GFN1-xTB (tight binding) gives SnSi11 (space group P-4m2) ((001)-plane biaxial strain: +2%) (remark: without LO-TO splitting) a highest-frequency Γ mode without LO–TO splitting of 443 cm-1. PBE gives BAl3P2As2 (space group Pmm2) an effective mass of electrons of 0.36 m_e. PET-MAD-S 1.6 (machine-learned potential) predicts that CaZn4Cu (space group Cmmm) has a volume of 16.5 A^3/atom. LDA predicts that CrFeCo2N4 (space group Cm) (-0.5% biaxial strain in the (001) plane) has a computed band-gap energy of 0.00 eV. PBE predicts that CaPd2Ge2 (space group I4/mmm) ((001)-plane biaxial strain: +1.5%) has a volume of 19.5 A^3/atom. PBEsol gives LiAg2Ga (space group Fm-3m) (on the lattice of LiAg2Al) a DOS within ~0.2 eV of E_F of 0.266 states/eV per atom, a ⟨v_F⟩ of 12.36 10⁵ m/s, a G_H of 31.79 GPa, a VRH-averaged elastic modulus E of 84.88 GPa, a c11 of 101.9 GPa and a c12 of 77.79 GPa. r²SCAN gives AlTaO4 (space group Pc) a volume of 9.7 A^3/atom. When AlTaO4 (C2/m) is measured, the volume is 11.73 Å³/atom (diffraction). PBE+D3(BJ) gives W3NbS4Te4 (space group Pm) ((010)-plane biaxial strain: +1.2%) a volume of 22.0 A^3/atom. GFN1-xTB (tight binding) predicts that B4P3N (space group P-43m) has a volume of 10.3 A^3/atom. PBE+D3(BJ) predicts that BiSbTe3 (space group Pmc21) (+0.8% biaxial strain in the (001) plane) has a computed direct gap E_g,dir of 0.380 eV. PBEsol+D3 predicts that Al4Se3S (space group P3m1) ((0001)-plane biaxial strain: -0.5%) has an energy relative to the unstrained structure of 0.439 meV/atom and an average in-plane stress (σ_xx + σ_yy)/2 (tensile > 0) of -0.610 GPa. LDA predicts that Pd2InAs (space group Pmn2_1) has a ΔH_f of -0.47 eV per atom. r²SCAN gives CsHgAs3O6 (space group R3) ((0001)-plane biaxial strain: -1%) a volume of 19.7 A^3/atom. WC gives TiNb2N3 (space group I4/mmm) a DOS within ~0.2 eV of E_F of 0.466 states/eV per atom. r²SCAN gives Al5P4As (space group I-4) a lowest zone-center optical phonon frequency (negative if imaginary) of 148.5 cm-1, an orientationally averaged electronic relative permittivity ε_r,∞ of 7.503 and a n_∞ (orientational average) of 2.739. PBE predicts that Lu2SbBi (space group R-3m) (remark: doubtful: it includes the strain energy of another functional's geometry) has a ΔH_f of -0.86 eV per atom. GW (G0W0@PBE) gives Ga2SeS (space group P-6m2) a computed band-gap energy of 2.04 eV. PBE gives KMo2S6 (space group Fd-3m) a volume of 27.8 A^3/atom. PBEsol gives NaLiCu2Se2 (space group P4mm) (+3% uniaxial strain along [001]) an energy relative to the unstrained structure of 0.958 meV/atom and a uniaxial stress (+ tensile, − compressive) of 0.652 GPa. r²SCAN predicts that Cd2ZnSe3 (space group I-4m2) has a volume of 26.6 A^3/atom. PBEsol predicts that GeSiC2 (space group R3m) has a computed band-gap energy of 1.33 eV. PET-MAD-S 1.6 (machine-learned potential) gives Al4C2Si (space group R3m) a lowest zone-center optical phonon frequency (negative if imaginary) of 105.9 cm-1. PBEsol gives VMo7N8 (space group P3m1) a DOS within ~0.4 eV of E_F of 0.440 states/eV per atom. PBE gives Sc2BiAlO6 (space group R3) a reciprocal of the direction-averaged inverse hole effective mass of 3.567 m_e.